Simulation summary

According to r2SCAN+U, α-NaFeO₂ has a volume of 10.6 A^3/atom. Experimentally, NaFeO2 (Pna21) has a volume of 13.60 Å³/atom (diffraction).
At the r2SCAN level, the indium gallium chromium selenide InGa₂CrSe₆ (space group C2/c) shows a volume of 23.8 A^3/atom.
At the r2SCAN level, the barium aluminum titanium oxide BaAl₂TiO₆ (space group C2/c) shows a volume of 14.0 A^3/atom.
At the r2SCAN+rVV10 level, KBr₂Cl (space group Cm) shows a volume of 31.7 A^3/atom.
At the r2SCAN+rVV10 level, FrKPo₂ (space group P6̄m2) shows a volume of 52.6 A^3/atom.
According to r2SCAN, ThFe4Al8 (space group I4/mmm) has a volume of 15.1 A^3/atom.
At the r2SCAN level, the Ti-Be compound TiBe₂ (space group Fd3̄m) shows a volume of 11.1 A^3/atom.
At the r2SCAN level, the magnesium scandium tantalum nitride MgSc₂TaN₄ (space group P2/m) shows a volume of 10.8 A^3/atom.